First-principles data

According to DFT-r2SCAN, Li₂O (space group Fm-3m, No. 225) (+4.5% uniaxial strain along [001], other dimensions held) has a computed VBM–CBM gap of 5.58 eV. Experiment gives unstrained Li2O (Fm-3m) a band gap of 8.0 eV.
At the HSE12s level, CdZn₂SeTe₂ (space group P3m1, No. 156) shows a computed VBM–CBM gap of 1.12 eV.